First-principles data

Calculations on ordered In<sub>0.5</sub>Ga<sub>0.5</sub>P in P3m1 (-1.2% biaxial strain in the (0001) plane) with GW (G₀W₀@LDA) yield a calculated electronic band gap of 1.39 eV. In experiments on unstrained In0.5Ga0.5P (alloy, F-43m), the band gap is 1.9 eV (295 K).

Calculations on HfGeSi<sub>2</sub>O<sub>8</sub> in I-4m2 (-3% biaxial strain in the (001) plane) with PBEsol yield a calculated electronic band gap of 1.87 eV.

With HSE06@PBE, we obtain for ordered Ga<sub>0.5</sub>Al<sub>0.5</sub>N in Pmn2<sub>1</sub> a calculated electronic band gap of 4.03 eV.

With PBE0@PBE, we obtain for LiBiO<sub>3</sub> (lithium bismuthate) in R-3c (on the lattice of LiNbO3) a calculated electronic band gap of 3.19 eV. Experimentally, unstrained LiBiO3 (Pccn) has an optical gap of 1.8 eV (diffuse reflectance).